First-principles data

crystal  symmetry  system  method  remark  net magnetic moment [μB per atom]  experiment
hexagonal Ni₃In  P6₃/mmc  -  HSE06  -  0.43  -
orthorhombic Co₃Pd₂Ni  Imma  -  PBEsol  doubtful: it relaxed to a cell whose proportions differ from the given one's by over 8%  1.14  -
Fe2As2O7  C2/m  -  r2SCAN  -  0.00  -
hexagonal Fe₃Sn  P6₃/mmc  -  r2SCAN  -  1.89  net moment 1.7 μB/atom (at 2 K, by SQUID magnetometry, on a single crystal)
TaRhCoPt  Pmmm  +1% uniaxial strain along [001]  r2SCAN  -  0.23  -
trigonal RaMnWO₆  P312  P = 6 GPa  PBEsol  -  0.33  -
rhombohedral Fe₄CoAl₂  R-3m  P = 4 GPa  PBEsol  -  1.04  -
Pd8Ni3Pt  P1  +0.8% uniaxial strain along [100]  r2SCAN  -  0.49  -
monoclinic FeCo₄Pd₈  C2/m  P = 8 GPa  HISS  -  1.12  -
cubic AlMo₂Mn  F-43m  -  PBEsol+SOC  not the ground state  0.47  -
rhombohedral LaRu₂FeO₆  R3  +2.4% biaxial strain parallel to (0001), zero out-of-plane strain  PBEsol  doubtful: the cell isn't fully relaxed  0.30  -
Ti4CrN4  I4/m  +1.2% biaxial strain in the (001) plane  r2SCAN  -  0.18  -
trigonal Rh₄NiCu₅  P3m1  biaxially strained by +0.5% in the (0001) plane  PBEsol  doubtful  0.10  -
orthorhombic PdAu₅Ni₄  Cmmm  -  r2SCAN  -  0.29  -
tetragonal dicobalt boride  I4/mcm  biaxially strained by +1.2% in the (001) plane  HSE06  -  1.03  unstrained Co2B (I4/mcm): saturation moment per atom 0.507 μB (printed per 3d atom)
BaLaFeNbO6  I-4  -  PBEsol  -  0.40  -
monoclinic CsVSe₂  C2/c  (110)-layered antiferromagnetic order  LDA  -  0.00  -
trigonal Sr₃NiAs₂O₉  P-3m1  lattice parameters set to Sr₃NiSb₂O₉ values  r2SCAN-L  -  0.14  -
rhombohedral TiVO₃  R3c  -  r2SCAN  -  0.00  -
monoclinic FeAuBi₄  P2/m  -  PBEsol  -  0.24  -
tetragonal Pt₅FeZn₄  P4/mmm  -  r2SCAN  -  0.37  -
trigonal SnV₂S₅Te  P3m1  +1.5% biaxial strain parallel to (0001), zero out-of-plane strain  LDA  -  0.10  -
orthorhombic MnFePt₆Ni  Fmm2  -  HSE06  -  1.18  -
CoNi3PtGe  P3m1  on the lattice of CoNi3SiGe  PBEsol  -  0.24  -